Computed values

Q: What does r2SCAN+D3(BJ) give for Sc4IrCu2In (space group R-3m, rhombohedral)?
A: The density of states within about 0.4 eV of the Fermi energy is 0.583 states/eV per atom.

Q: What does PET-OMat-S (machine-learned potential) give for Au2GaSn2 (space group Cmc2_1, orthorhombic)?
A: The arithmetic mean of the Voigt and Reuss shear moduli is 9.63 GPa, the aggregate Young's modulus Y (VRH) is 27.29 GPa, the Poisson's ratio ν_H in the Hill approximation is 0.417, the longitudinal wave velocity of the polycrystalline aggregate is 2.692 km s⁻¹, the S-wave velocity of the polycrystalline material is 1.015 km s⁻¹ and the Debye temperature Θ_D from the average sound velocity is 117.4 K.

Task: estimate the HISS+SOC result for the CaPtH4(100) surface (space group Immm, orthorhombic) (7.7 Å thin film).
Answer: ionization potential 6.2 eV

Task: estimate the PBEsol result for the In5N2P3(010) surface (space group Cm, monoclinic) (7.8 Å thin film).
Answer: ionization potential 5.3 eV

Task: estimate the r²SCAN result for the MgLa2Co2(010) surface (space group Immm, orthorhombic) (5.7 Å thin film).
Answer: γ_surf 0.8 J/m2

Task: estimate the HSE06 result for a substitutional Mg impurity at the Nb site (MgNb) in NbO (space group Pm-3m, cubic) (1 of 12 replaced).
Answer: ΔE_sub 0.4 eV

Task: estimate the OFR2 result for a substitutional Cs impurity at the Ba site (CsBa) (next to 6 Ba, 3 Pt and 4 Si) in Ba2PtSi (space group Amm2, orthorhombic) (1 of 16 replaced) (remark: doubtful: it includes the strain energy of another functional's geometry).
Answer: ΔE_sub 1.1 eV

Task: estimate the r²SCAN result for a substitutional Ti impurity at the Sc site (TiSc) in Y4ScAs5 (space group I4/m, tetragonal) (1 of 4 replaced).
Answer: ΔE_sub 1.7 eV

Q: What does CAM-B3LYP give for a substitutional Pt impurity at the Ti site (PtTi) in Cs2TlTiCl6 (space group Fm-3m, cubic) (1 of 4 replaced) (remark: doubtful: the cell's symmetry or starting geometry may have kept it from a lower structure)?
A: The theoretical maximum gap around the Fermi energy is 3.544 eV, the theoretical energy gap between occupied and unoccupied states is 3.544 eV, the M_tot per cell is 2 μB and the maximum local spin moment is 0.891 μB.

Q: What does TM give for neutral O in an interstitial position (O_{i}) in ScZr2ZnN (space group P4/mmm, tetragonal) (relative to the pure elements, supercell of 30 atoms) (remark: doubtful: it includes the strain energy of another functional's geometry)?
A: The formation enthalpy is -4.3 eV.

Q: What does HISS give for a substitutional Sb impurity at the W site (SbW) in W2MoReS8 (space group Imm2, orthorhombic) (1 of 4 replaced) (remark: doubtful: the average over energy may be far from the value at the Fermi level itself, and can even change the other way)?
A: The density of states within about 0.4 eV of the Fermi energy is 0.200 states/eV per atom.

Q: What does rSCAN give for Sr2PdSn3 (space group Fmmm, orthorhombic)?
A: The density of states within about 0.4 eV of the Fermi energy is 0.419 states/eV per atom.

Q: What does r²SCAN give for Ca6CuPtAu (space group P312)?
A: The density is 3.914 g/cm3, the ⟨d_NN⟩ is 2.859 Å, the lattice parameter a is 7.125 Å, the c-axis length is 6.718 Å, the average distance d_avg from Pt to the 6 nearest atoms is 2.838 Å and the average distance d_avg from Cu to the 6 nearest atoms is 2.903 Å.

Q: What does r²SCAN give for the Zn4STe3(100) surface (space group I-42m, tetragonal) (11.8 Å thin film)?
A: The CBM depth below vacuum is 3.5 eV.

Task: estimate the MVS result for YTi2Ir2 (space group I4/mmm, tetragonal).
Answer: density of states within about 0.2 eV of the Fermi energy 0.956 states/eV per atom

Q: What does RS-DDH give for Gd2Sn2O7 (space group Fd-3m)?
A: The theoretical maximum gap around the Fermi energy is 4.934 eV, the theoretical energy gap between occupied and unoccupied states is 4.934 eV and the maximum local spin moment is 6.927 μB.
Experimentally, it has a band gap of 4.9 eV (experimental value quoted from Pei et al.) and an ordered moment of 6 μB (pyrochlore, for Gd, 0.1 K, powder neutron diffraction).

Task: estimate the HISS result for the YCu4Al2(101) surface (space group I4/mmm, tetragonal) (11.9 Å thin film).
Answer: theoretical bandgap energy 0.0 eV

Q: What does MS1 give for Sc4As3Se (space group Pm-3m, cubic)?
A: The volume per atom is 21 A^3/atom.

Q: What does PBEsol give for a substitutional Ag impurity at the Mn site (AgMn) in MnCo2Sn (space group Fm-3m, cubic) (25% Ag-doped)?
A: The density of states within about 0.4 eV of the Fermi energy is 0.693 states/eV per atom, the spin polarisation near the Fermi level is 2.09 %, the M_tot per cell is 16.08 μB and the maximum local spin moment is 3.143 μB.

Task: estimate the vdW-DF2 result for a substitutional Sn impurity at the Bi site (SnBi) in SrBiNO5 (space group P1, triclinic) (1 of 4 replaced) (remark: doubtful: it includes the strain energy of another functional's geometry).
Answer: ΔE_sub 0.4 eV

Q: What does BEEF-vdW give for LaCu4Ga6 (space group P-6m2, hexagonal)?
A: The density of states within about 0.4 eV of the Fermi energy is 0.339 states/eV per atom.

Q: What does r²SCAN give for the GaAl3N3As(11-20) surface (space group P3m1, trigonal) (4.9 Å thin film)?
A: The ionization potential is 5.0 eV.

Q: What does r²SCAN give for a neutral vacant La site (VLa) in MgLa2Sn9 (space group P4/mmm, tetragonal) (24-atom host supercell)?
A: The mean radial displacement of the defect's first coordination shell (positive outward) is -0.158 Å and the maximum displacement of a host atom from its unrelaxed position is 0.435 Å.

Task: estimate the SevenNet-0 (machine-learned potential) result for a neutral Zr-on-Hf antisite in HfZrSnN (space group P-6m2) (32-atom cell, from the pure elements).
Answer: formation enthalpy 0.0 eV

Task: estimate the r²SCAN result for La5Sn2O12 (space group C2/m).
Answer: density of states within about 0.4 eV of the Fermi energy 0.868 states/eV per atom

Q: What does r²SCAN give for Pb4SeTe3 (space group P-1, triclinic)?
A: The lattice parameter a is 4.559 Å, the b is 7.886 Å and the c-axis length is 7.892 Å.

Q: What does MS-PBEl give for the RbBaHgBi(110) surface (space group F-43m, cubic) (11.9 Å thin film)?
A: The CBM depth below vacuum is 1.8 eV.

Q: What does r²SCAN give for a neutral Zr-on-Ru antisite in ZrRuIrAl (space group F-43m) (32-atom cell) (remark: doubtful: the moment doesn't fit the electron count, so bands are partly filled on this k-mesh)?
A: The M_tot per cell is 2.223 μB and the maximum local spin moment is 0.916 μB.

Q: What does PET-OMat-S (machine-learned potential) give for RhPtGe (space group F-43m)?
A: The frequency of the lowest Γ-point optical mode (negative values denote imaginary frequencies) is 173.5 cm⁻¹.

Q: What does r²SCAN give for a neutral Ni-on-Mg antisite in MgNi3B (space group Pm-3m) (35-atom cell, from the pure elements)?
A: The formation enthalpy is 1.8 eV.

Task: estimate the PBEsol result for Ni4Au3 (space group I4/mmm, tetragonal).
Answer: formation energy 0.1 eV per atom

Task: estimate the PBEsol result for rock-salt CdS (space group Fm-3m, cubic) (remark: doubtful: the gap is so narrow that the bands may be crossed or inverted).
Answer: theoretical bandgap energy 0.1 eV
When CdS (wurtzite, P63mc) is measured, the band gap is 2.5 eV.